## Re2W3Ta2Sc2 (P-3m1, #164)
r²SCAN+rVV10 results
average volume per atom: 17.7 Å³/atom

## ordered Zr0.8Ti0.2C (R-3m, #166)
DFT (PBEsol) results
average volume per atom: 12.2 Å³/atom

## KCa2PdSbO6 (C2/c)
r²SCAN+rVV10 results
average volume per atom: 14.1 Å³/atom

## Na3AsO3S (R3c, #161)
r²SCAN+rVV10 results
average volume per atom: 15.4 Å³/atom

## Pr3Os4Ge13 (Pm-3n)
r2SCAN meta-GGA results
average volume per atom: 19.2 Å³/atom

## ReW5TaSc2 (I4mm, #107)
r2SCAN meta-GGA results
average volume per atom: 17.6 Å³/atom

## Sn9Cd11Li18SbHS39 (P1, #1)
r2SCAN meta-GGA results
average volume per atom: 23.1 Å³/atom

## T′-CuNd2O4
r2SCAN meta-GGA results
average volume per atom: 13.7 Å³/atom
expt.: volume 13.53 Å³/atom (diffraction)

## Ti4FeGe3O16 (Pmmm, #47)
r²SCAN+U results
average volume per atom: 10.0 Å³/atom

## Bi9Te13 (Cm)
r²SCAN+rVV10 results
average volume per atom: 43.1 Å³/atom

## CuCl2 (Pnnm, #58)
r²SCAN+rVV10 results
average volume per atom: 21.1 Å³/atom
expt.: CuCl2 (C2/m): volume 21.92 Å³/atom (diffraction)

## Zr2Sc2BaC3 (P21/m, #11)
r2SCAN meta-GGA results
average volume per atom: 22.5 Å³/atom

## MgAs2O5 (P-1, #2)
r2SCAN meta-GGA results
average volume per atom: 14.6 Å³/atom

## Sc4N3Br (R-3m)
r2SCAN meta-GGA results
average volume per atom: 13.8 Å³/atom

## ReFeB4 (Pmma)
DFT (PBEsol) results
average volume per atom: 8.3 Å³/atom

## Pt2Ca3 (C2/m, #12)
r2SCAN meta-GGA results
average volume per atom: 25.6 Å³/atom